| Crystal | Symmetry | System | Theory | Remark | Result | experimental value |
|---|---|---|---|---|---|---|
| TiTa4Fe5 | P4/mmm | +2.4% biaxial strain in the (001) plane | EAM (force field) | - | energy difference ΔE with respect to the unstrained lattice 6.015 meV/atom; avg. in-plane stress (+ = tension) 3.106 GPa | - |
| triclinic Li2HgSiS3Se | P1, No. 1 | - | OFR2 | doubtful: it includes the strain energy of another functional's geometry | total energy minus that of the Cm configuration in which 67% of pairs are unlike 3.524 meV/atom | - |
| orthorhombic YInPt2O7 | Imma, No. 74 | - | SevenNet-l3i5 (machine-learned potential) | - | lowest optical phonon frequency at Γ (imaginary shown as negative) 87.84 cm-1 | - |
| orthorhombic Pb3STe2 | Immm, No. 71 | - | PET-OMat-S (machine-learned potential) | - | lowest optical phonon frequency at Γ (imaginary shown as negative) -72.44 cm-1 | - |
| Nb3Ru4Al | R-3m | - | PET-MAD-S 1.6 (machine-learned potential) | - | K_0 193 GPa | - |
| trigonal InZnVF6 | P312, No. 149 | alternating spin-up and spin-down (10-10) planes | DFT (r2SCAN) | - | cell volume per atom 16.1 A^3/atom | - |
| rhombohedral Mg2OsGa3 | R-3m, No. 166 | - | BEEF-vdW | doubtful: it includes the strain energy of another functional's geometry | ΔE_f -0.14 eV/atom | - |
| Hf6CoSe2 | P-62m | - | r2SCAN+rVV10 | - | ΔE_f -0.67 eV/atom | - |
| trigonal ordered Si0.25Ge0.75 | P3m1, No. 156 | biaxial ε_∥ = +3%, (0001) plane | HSEsol | - | calculated band gap 0.27 eV | - |
| tetragonal CaIr2In2 | I4/mmm, No. 139 | uniaxial [001] strain of +1% | DFT (PBEsol) | - | density of electronic states g(E) within roughly 0.2 eV on either side of the Fermi level 0.449 states/eV per atom; energy difference ΔE with respect to the unstrained lattice 0.607 meV/atom; σ_uniaxial (tensile > 0) 0.849 GPa | - |
| orthorhombic ordered In0.6Ga0.4As0.6Sb0.4 | Imm2, No. 44 | uniaxially strained by +3% along [010], zero transverse strain | MACE-MPA-0 (machine-learned potential) | - | energy difference ΔE with respect to the unstrained lattice 6.691 meV/atom; σ_uniaxial (tensile > 0) 2.367 GPa | - |
| Sn2VSe4Te2 | P3m1 | - | optPBE-vdW | doubtful: it includes the strain energy of another functional's geometry | ΔE_f -0.15 eV/atom | - |
| cubic inverse perovskite Ca3GeO | - | under biaxial strain of +3% in the (001) plane, other dimensions fixed | DFT (PBEsol) | - | calculated band gap 0.00 eV | unstrained Ca3GeO (Imma): band gap 0.8 eV (powder, diffuse reflectance) |
| La2Ir4Si4ON | P4/mmm | - | DFT (PBEsol) | - | ρ 10.34 g/cc; mean distance to the closest neighbouring atom 2.113 Å; cell length a 4.051 Å; unit-cell parameter c 11.63 Å; mean bond length between the Ir site and its 4 nearest neighbours 2.348 Å | - |
| monoclinic SrY2Te4 | P2/m, No. 10 | - | hybrid DFT (HSE06) | - | Θ_D (elastic) 200.9 K | - |
| monoclinic benzene (C6H6) | P21/c, No. 14 | at p = 1.5 GPa | rVV10 | doubtful | harmonic average of the effective mass of holes over crystal directions 2.119 mₑ | - |
| In4AlP3Bi2 | I-4m2 | - | r2SCANh | - | calculated band gap 0.15 eV | - |
| trigonal V2SnO6 | P-31m, No. 162 | FM spin arrangement | PBEsol+SOC | - | density of electronic states g(E) within roughly 0.4 eV on either side of the Fermi level 0.488 states/eV per atom; maximum site-projected spin moment 0.868 Bohr magnetons; maximum on-site orbital magnetic moment (absolute value) 0.020 Bohr magnetons | - |
| trigonal MgAl2GeO6 | P-3m1, No. 164 | - | TASK | - | calculated minimum direct energy gap 1.281 eV | - |
| cubic Rb2AuTlF6 | Fm-3m, No. 225 | - | M06-SX | - | calculated minimum direct energy gap 0.763 eV | - |
| orthorhombic BaZnCdGa2 | Imm2, No. 44 | lattice parameters set to BaZnInGa2 values | DFT (r2SCAN) | - | Θ_D (elastic) 248.7 K | - |
| monoclinic HfNb2NiSi4 | Pm, No. 6 | - | DFT (PBEsol) | - | ΔE_f -0.57 eV/atom | - |
| monoclinic Sc6CN2 | C2/m, No. 12 | - | vdW-DF3-opt1 | - | cell volume per atom 16.0 A^3/atom | - |
| Zr2GeBiTe2 | P-4m2 | - | rSCAN | doubtful: it includes the strain energy of another functional's geometry | ΔE_f -0.70 eV/atom | - |
| orthorhombic CrRuP | Pnma, No. 62 | - | rSCAN | - | total magnetic moment per atom 0.00 Bohr magnetons per atom | - |
| triclinic HgInBr4 | P-1, No. 2 | - | MACE-MPA-0+D3(BJ) (machine-learned potential) | - | cell volume per atom 34.2 A^3/atom | - |
| trigonal Li2MgNi3H9 | P-3m1, No. 164 | biaxial ε_∥ = +3%, (0001) plane | TM | - | calculated band gap 0.00 eV | - |
| trigonal TiNb3CN3 | P3m1, No. 156 | biaxial ε_∥ = +1.6%, (0001) plane | hybrid DFT (HSE06) | - | calculated band gap 0.00 eV | - |
| hexagonal SnSSe | P63mc, No. 186 | biaxial ε_∥ = +2%, (0001) plane | rev-vdW-DF2 | - | energy difference ΔE with respect to the unstrained lattice 7.260 meV/atom; avg. in-plane stress (+ = tension) 2.307 GPa | - |
| Tl3SeO4F | I4/mcm | - | DFT (LDA) | - | cell volume per atom 17.5 A^3/atom | - |
| hexagonal Y3NiZn2Al3 | P-62m, No. 189 | - | DFT (r2SCAN) | - | cell volume per atom 19.5 A^3/atom | - |
| cubic LaCoZn3 | Pm-3m, No. 221 | at p = 5 GPa | DFT (LDA) | - | total magnetic moment per atom 0.00 Bohr magnetons per atom | - |